Simulation summary

According to PET-OMAD-S (machine-learned potential), Pd<sub>2</sub>In in No. 160 has a volume per atom of 16.7 A^3/atom.

According to HISS, NaCu<sub>2</sub> in No. 227 has a volume per atom of 16.2 A^3/atom.

In experiments on BaAl2O4 (P6322), the volume is 14.82 Å³/atom (diffraction). At the MS2 level, high-temperature hexagonal BaAl<sub>2</sub>O<sub>4</sub> shows a volume per atom of 14.8 A^3/atom.

According to HSE06, Ag<sub>2</sub>InAlS<sub>2</sub>Se<sub>2</sub> in No. 1 has a volume per atom of 24.7 A^3/atom.

At the PBEsol level, MgHg<sub>5</sub>S<sub>3</sub>Se<sub>3</sub> in No. 156 shows a volume per atom of 26.6 A^3/atom.

According to r2SCAN, BaMgAl in No. 139 (under uniaxial strain of +1% in the [110] direction) has a volume per atom of 32.2 A^3/atom.

At the MACE-MPA-0 (machine-learned potential) level, Li<sub>2</sub>TlAlSe<sub>2</sub>S<sub>2</sub> in No. 5 shows a volume per atom of 23.8 A^3/atom.

According to TM, Hf<sub>4</sub>AlPb in No. 97 has a volume per atom of 21.1 A^3/atom.

At the r2SCAN+SOC level, Si4CGe3 in Amm2 shows a volume per atom of 18.4 A^3/atom.

As measured, unstrained MgTe (P63mc) has a volume of 32.42 Å³/atom (diffraction). According to PBEsol, wurtzite MgTe in P63mc (+1.5% biaxial strain in the (0001) plane) has a volume per atom of 33.9 A^3/atom.

According to r2SCAN+SOC, Al<sub>5</sub>P<sub>3</sub>BiSb in No. 160 has a volume per atom of 24.2 A^3/atom.

According to LDA, LiBiOSe in No. 129 has a volume per atom of 17.0 A^3/atom.

According to PBEsol, CsSnF<sub>2</sub>Br in No. 8 has a volume per atom of 29.7 A^3/atom.

As measured, ScCuO2 (P63/mmc) has a volume of 12.78 Å³/atom (11 K, diffraction). At the GAM level, ScCuO<sub>2</sub> in No. 113 shows a volume per atom of 11.6 A^3/atom.

At the PET-MAD-S 1.6 (machine-learned potential) level, BiGaO<sub>3</sub> in No. 161 shows a volume per atom of 12.1 A^3/atom.

At the r2SCAN level, TiAu<sub>2</sub>Cd in No. 225 shows a volume per atom of 17.7 A^3/atom.

Measurements on unstrained BN (F-43m) find a volume of 5.91 Å³/atom (diffraction). According to rev-vdW-DF2, r-BN in No. 160 (biaxially strained by -1% in the (0001) plane) has a volume per atom of 8.7 A^3/atom.

At the optB88-vdW level, Hf<sub>3</sub>Te<sub>2</sub>Se in No. 155 shows a volume per atom of 22.7 A^3/atom.

At the r2SCAN level, NiSiO<sub>3</sub> in No. 148 shows a volume per atom of 8.7 A^3/atom.

According to r2SCAN, PtAgCuAl in No. 131 has a volume per atom of 14.4 A^3/atom.

In experiments on NiSn (P63/mmc), the volume is 18.18 Å³/atom (diffraction). According to HSE06, NiSn in No. 198 has a volume per atom of 16.0 A^3/atom.

At the PBEsol level, LiZrPtGa in F-43m shows a volume per atom of 15.4 A^3/atom.

According to r2SCAN, Ca2RhAl3 in R-3m has a volume per atom of 19.6 A^3/atom.

At the LDA level, Na2Li2SnO4 in C2/m (+1.5% uniaxial strain along [100]) shows a volume per atom of 11.7 A^3/atom.

At the PET-OMat-S (machine-learned potential) level, Y<sub>2</sub>ZnIn in No. 139 shows a volume per atom of 24.9 A^3/atom.

At the HSE06 level, Mg2Hg2SSe3 in P3m1 (-1% biaxial strain in the (10-10) plane) shows a volume per atom of 26.8 A^3/atom.

At the PBEsol level, HgCdZn<sub>2</sub>Te<sub>4</sub> in No. 115 shows a volume per atom of 31.0 A^3/atom.

At the r2SCAN+SOC level, Zr<sub>3</sub>TaN<sub>4</sub> in No. 25 shows a volume per atom of 11.6 A^3/atom.

According to r2SCAN, Zr5TaC2N4 in P-6m2 has a volume per atom of 12.1 A^3/atom.

At the r2SCAN level, Mg<sub>8</sub>Ni<sub>3</sub>Rh in No. 12 shows a volume per atom of 16.6 A^3/atom.

At the r2SCAN level, CaY<sub>3</sub>Pt<sub>4</sub>Cd<sub>2</sub> in No. 5 shows a volume per atom of 21.8 A^3/atom.

At the HSE06+D3 level, SiSSe in No. 12 (at 4 GPa) shows a volume per atom of 22.4 A^3/atom.